crystal & symmetry & system & observed & method & remark & volume [Å³ per atom] \\
\hline
nitratine (NaNO3) & R-3c & - & volume = 12.50 Å³/atom (diffraction) & MACE-MPA-0 (machine-learned potential) & - & 13.3 \\
MgO$_{4}$Zn$_{3}$ & Cmmm, No. 65 & -2.4% uniaxial strain parallel to [100] & - & PET-MAD-S 1.6 (machine-learned potential) & - & 9.5 \\
Ge$_{2}$PbSn & Pmc2$_{1}$, No. 26 & under biaxial strain of -1.6% in the (001) plane & - & DFT-HSE06 & - & 29.4 \\
GeNb$_{2}$Ni$_{2}$Si & Imma, No. 74 & - & - & DFT (LDA) & - & 13.4 \\
ordered Ga$_{0.25}$Al$_{0.25}$In$_{0.5}$N & Pc & - & - & BEEF-vdW & - & 13.5 \\
Sr3GeO4 & Amm2 & - & - & DFT-HSE06 & - & 16.3 \\
Al$_{3}$Ga$_{2}$InSb$_{6}$ & P3m1, No. 156 & under biaxial strain of -1% in the (11-20) plane & - & DFT-r2SCAN & - & 29.8 \\
PtTa$_{7}$ & I4/mmm, No. 139 & - & - & EAM (force field) & - & 17.9 \\
Sr2Zn2GeSn & P-6m2 & - & - & optB88-vdW & - & 27.1 \\
Ba$_{2}$O$_{6}$PdZr & Fm-3m, No. 225 & - & - & DFT-r2SCAN & - & 13.7 \\
Ba$_{8}$Ni$_{3}$Pt & R-3m, No. 166 & - & - & r2SCAN+rVV10 & - & 42.3 \\
BiGeSeTe$_{2}$ & C2, No. 5 & - & - & DFT (LDA) & - & 30.1 \\
Co$_{2}$Fe$_{3}$ & C2/m, No. 12 & - & - & DFT-PBEsol & - & 11.0 \\
InLa$_{2}$OZr & P4/mmm, No. 123 & - & - & MACE-MPA-0 (machine-learned potential) & - & 23.7 \\
RbCdAsF6 & P312 & - & - & DFT (LDA) & - & 18.0 \\
KHS & P21/m & +2.4% biaxial strain in the (001) plane & - & DFT (LDA) & doubtful: it relaxed to a cell whose proportions differ from the given one's by over 8% & 21.4 \\